{"compound": "LiNbOH3", "space_group": "P-1", "method": "r2SCAN", "remark": "doubtful: it includes the strain energy of another functional's geometry", "formation energy [eV per atom]": -0.72}
{"compound": "Co1 Ge2 Ni3 Si2", "space_group": "#6", "system": "+1.5% biaxial strain in the (001) plane", "method": "PBE+rVV10L", "density of states within about 0.2 eV of the Fermi level [states/eV per atom]": 0.291}
{"compound": "Ir1 O2", "system": "two-dimensional crystal, +2% biaxial strain in its plane", "method": "vdW-DF", "work function [eV]": 6.82}
{"compound": "Nb2 O6 Sn1 Sr1", "space_group": "#123", "method": "r2SCAN", "density of states within about 0.2 eV of the Fermi level [states/eV per atom]": 0.339}
{"compound": "Sb1 Se1 Te1 Tl1", "space_group": "#25", "method": "LDA", "volume [Å³ per atom]": 28.1}
{"compound": "F12 Fe3 K2 Zr1", "space_group": "#166", "method": "r2SCAN", "largest spin moment on one atom [μB]": 3.700}
{"compound": "Cs2PtCl6", "space_group": "Fm-3m", "method": "r2SCAN", "remark": "without LO-TO splitting", "highest zone-center phonon [cm⁻¹]": 331, "lab value": "highest zone-centre phonon 335 cm⁻¹ (powder, Raman)"}
{"compound": "Al2 Rh1 Ru1", "space_group": "#123", "system": "+1% uniaxial strain along [110]", "method": "PBE", "remark": "without LO-TO splitting", "highest zone-center phonon [cm⁻¹]": 370}
{"compound": "C2 Ge2 Si3 Sn1", "space_group": "#35", "method": "GFN1-xTB (tight binding)", "lowest optical phonon at the zone centre (negative if imaginary) [cm⁻¹]": 26.22}
{"compound": "ordered Ge0.125Si0.875", "space_group": "#121", "system": "on the lattice of SnSi7", "method": "PBEsol", "electron effective mass [electron masses]": 0.33}
{"compound": "Be1 Si1 Zr1", "space_group": "#194", "system": "+1.5% biaxial strain in the (10-10) plane, other dimensions held", "method": "r2SCAN", "remark": "without LO-TO splitting", "highest zone-center phonon [cm⁻¹]": 661}
{"compound": "tetragonal YOF", "space_group": "#129", "method": "SevenNet-l3i5 (machine-learned potential)", "formation energy [eV per atom]": -3.86, "lab value": "YOF (R-3m): formation enthalpy -4.266 eV/atom (powder, 298 K, oxide melt drop solution calorimetry)"}
{"compound": "ordered Mo0.5W0.5O3", "space_group": "#123", "method": "PW91", "remark": "doubtful: the gap is so narrow that the bands may be inverted", "electron effective mass [electron masses]": 0.22}
{"compound": "cubic Laves phase LaIr2", "system": "+2.4% uniaxial strain along [110], other dimensions held", "method": "LDA", "remark": "doubtful", "density of states within about 0.2 eV of the Fermi level [states/eV per atom]": 0.590}
{"compound": "lonsdaleite (C)", "system": "+2% biaxial strain in the (0001) plane, other dimensions held", "method": "MACE-MPA-0 (machine-learned potential)", "lowest optical phonon at the zone centre (negative if imaginary) [cm⁻¹]": 564.3}
{"compound": "Se", "space_group": "#152", "system": "+3% biaxial strain in the (0001) plane", "method": "PET-OMat-S+D3(BJ) (machine-learned potential)", "volume [Å³ per atom]": 26.4, "lab value": "unstrained Se (P3121): volume 26.10 Å³/atom (diffraction)"}